Simulation summary

* Zn-Si co-doped h-BN-like AlN (8.33% Zn, 8.33% Si of cation sites), constrained to be planar, film constrained in plane to the (0001) net of the wurtzite phase, equibiaxial strain 0%, alloy modeled by one Al₄₀Zn₄Si₄N₄₈ SQS: PBEsol (remark: not checked against measurements) unit-cell dimension a 3.109 Å, unit-cell edge c 4.468 Å
* polar orthorhombic HfO₂ with Zr substituting for 25% of the cations, fully relaxed Hf₂₄Zr₈O₆₄ supercell, one special quasi-random structure: r²SCAN+rVV10 unit-cell dimension a 5.241 Å, lattice constant b 5.029 Å, unit-cell edge c 5.053 Å
* rock salt Ga0.75Sc0.25N with Y on 8.33% of the cation sites, stress-free, one quasi-random Ga32Sc12Y4N48 cell: LDA (remark: not checked against measurements) unit-cell dimension a 4.322 Å
* Be₃Ta [No. 166]: r²SCAN a_hex 4.546 Å, c_hex 20.866 Å
* wurtzite-type AlN with zinc substituted on 16.7% and zirconium on 16.7% of the cation sites, (0001) film, +2% epitaxial strain, one Al₃₂Zn₈Zr₈N₄₈ SQS supercell: r²SCAN+rVV10 (remark: not checked against measurements) unit-cell dimension a 3.285 Å, unit-cell edge c 4.962 Å
* SrAu3Ge [P4/nmm]: r²SCAN length of lattice vector a 6.308 Å, unit-cell edge length c 5.559 Å; vs lab value: a = 6.264, c = 5.508 Å (P4/nmm superstructure of CeMg2Si2 type, 298 K)
* Cu₂Se₂Tl [No. 139]: r²SCAN length of lattice vector a 3.854 Å, unit-cell edge length c 14.321 Å; vs lab value: a = 3.857, c = 14.038 Å
* L12 TaIr3 [Pm-3m]: RPBE length of lattice vector a 3.9399 Å; vs lab value: a = 3.886 Å (diffraction)
* wz-GaN with a cation-site Sb concentration of 8.33%, fully relaxed Ga₄₄Sb₄N₄₈ supercell, one special quasi-random structure: LDA (remark: not checked against measurements) unit-cell dimension a 3.192 Å, unit-cell edge c 5.205 Å
* layered hexagonal GaN alloyed with Gd (8.33% of the cation sublattice), flat layers imposed, film constrained in plane to the (0001) net of the wurtzite phase, equibiaxial strain -3%, alloy modeled by one Ga₄₄Gd₄N₄₈ SQS: r²SCAN+rVV10 (remark: not checked against measurements) unit-cell dimension a 3.138 Å, unit-cell edge c 6.041 Å
* zinc blende Al₀.₇₅Sc₀.₂₅N doped with Si on 6.25% of cation sites, charge-compensated by cation vacancies on 2.08% of cation sites, fully relaxed Al₃₂Sc₁₂Si₃N₄₈ supercell, one special quasi-random structure: PBEsol (remark: not checked against measurements) unit-cell dimension a 4.485 Å
* zinc blende AlN with Y on 50% of the cation sites, stress-free, one quasi-random Al24Y24N48 cell: r²SCAN+rVV10 (remark: not checked against measurements) unit-cell dimension a 4.794 Å
* Hf₀.₅Zr₀.₅O₂, polar orthorhombic Pca21 structure, O sublattice 1.56% vacant with no charge compensation, (001) film, 0% epitaxial strain, one Hf₁₆Zr₁₆O₆₃ SQS supercell: r²SCAN+rVV10 (remark: not checked against measurements) unit-cell dimension a 5.249 Å, lattice constant b 5.040 Å, unit-cell edge c 5.054 Å
* rutile TiO₂–SnO₂ with (100) superlattice ordering, 2 then 2 cation planes per repeat, zero-stress cell, Pc (No. 7), axes as in ideal rutile: LDA (remark: not checked against measurements) length of lattice vector a 4.650 Å, lattice parameter b 4.642 Å, cell parameter along the c axis 3.062 Å, V per formula unit 33.05 Å3
* polar orthorhombic HfO₂ with Ti substituting for 6.25% of the cations, (001) film, -1% epitaxial strain, one Hf₃₀Ti₂O₆₄ SQS supercell: PBEsol (remark: not checked against measurements) unit-cell dimension a 5.167 Å, lattice constant b 4.949 Å, unit-cell edge c 5.060 Å
* layered hexagonal (held flat) AlN with La on 25% of the cation sites, stress-free, one quasi-random Al36La12N48 cell: LDA (remark: not checked against measurements) unit-cell dimension a 3.549 Å, unit-cell edge c 4.410 Å
* polar orthorhombic HfO₂ with Sn substituting for 18.8% of the cations, fully relaxed Hf₂₆Sn₆O₆₄ supercell, one special quasi-random structure: LDA (remark: not checked against measurements) unit-cell dimension a 5.197 Å, lattice constant b 4.975 Å, unit-cell edge c 5.009 Å
* wurtzite-type AlN with magnesium substituted on 16.7% and silicon on 16.7% of the cation sites, fully relaxed Al₃₂Mg₈Si₈N₄₈ supercell, one special quasi-random structure: r²SCAN+rVV10 (remark: not checked against measurements) unit-cell dimension a 3.116 Å, unit-cell edge c 4.983 Å
* La-doped ferroelectric HfO₂ (Pca21, 6.25% cation substitution, 1.56% of O sites vacant for charge compensation) with dopants filling adjacent (001) cation planes one after another, Hf₃₀La₂O₆₃ supercell, zero stress: r²SCAN+rVV10 (remark: not checked against measurements) unit-cell dimension a 5.253 Å, lattice constant b 5.052 Å, unit-cell edge c 5.075 Å
* polar orthorhombic (Pca21) ZrO2 with Y on 6.25% of the cation sites, Si on 3.12% of the cation sites and compensating vacancies on 1.56% of the O sites, stress-free, one quasi-random Zr29Y2SiO63 cell: PBEsol (remark: not checked against measurements) unit-cell dimension a 5.255 Å, lattice constant b 5.066 Å, unit-cell edge c 5.091 Å
* zinc blende GaN with Y on 8.33% of the cation sites, stress-free, one quasi-random Ga44Y4N48 cell: r²SCAN (remark: not checked against measurements) unit-cell dimension a 4.561 Å
* NaCl-type Ga₀.₇₅Sc₀.₂₅N with Al substituting 25% of the cations, fully relaxed Ga₂₄Sc₁₂Al₁₂N₄₈ supercell, one special quasi-random structure: LDA unit-cell dimension a 4.216 Å
* Ge₂Ir₃La [No. 191]: r²SCAN length of lattice vector a 5.678 Å, unit-cell edge length c 3.802 Å
* wurtzite GaN with Mg on 8.33% of the cation sites and Ti on 8.33% of the cation sites, (0001) film at 0% biaxial strain, one quasi-random Ga40Mg4Ti4N48 cell: r²SCAN+rVV10 (remark: not checked against measurements) unit-cell dimension a 3.204 Å, unit-cell edge c 5.173 Å